Computed values

1. Hf<sub>13</sub>N<sub>12</sub>Te<sub>12</sub> in #10: DFT (r2SCAN) atomic volume 20 Å³/atom
2. Li3Ba3YSc2O9 in C2221: r²SCAN+rVV10 atomic volume 13 Å³/atom
3. PrRh4Hg2B2 in P-31m: DFT (r2SCAN) atomic volume 16 Å³/atom
4. K<sub>2</sub>NaNbF<sub>6</sub> in #87: DFT (r2SCAN) atomic volume 15 Å³/atom
5. HgSc2F6 in Fd-3m: r²SCAN+rVV10 atomic volume 18 Å³/atom
6. Ti2AlC in R-3m: DFT (r2SCAN) atomic volume 14 Å³/atom
7. MoB<sub>2</sub>O<sub>6</sub> in #31: r²SCAN+U+rVV10 atomic volume 11 Å³/atom
8. Ni<sub>11</sub>Fe<sub>2</sub>O<sub>14</sub> in #2: hybrid DFT (HSE06) atomic volume 9 Å³/atom
9. Mo26Sb in R-3m: DFT (r2SCAN) atomic volume 16 Å³/atom
10. LiCaN in #62: DFT (r2SCAN) atomic volume 14 Å³/atom
11. ThZr<sub>2</sub>O<sub>6</sub> in #2: DFT (r2SCAN) atomic volume 13 Å³/atom
12. ZrSnS3 in Pnma: r²SCAN+rVV10 atomic volume 24 Å³/atom [lab value: volume = 23.63 Å³/atom (295 K, diffraction)]